Computed values

r2SCANh run on AgAlO2 (Pna21) finished: volume = 12.7 Å³/atom; vs experiment: volume = 12.73 Å³/atom (diffraction)
HSE06 run on LaZn2PN4 (P3_121) finished: volume = 12.1 Å³/atom
r2SCAN+rVV10 run on Ta2V3Ge (P6_3/mmc) finished: volume = 14.8 Å³/atom
r2SCAN+rVV10 run on NbZnGa2 (P4/mmm) finished: volume = 15.2 Å³/atom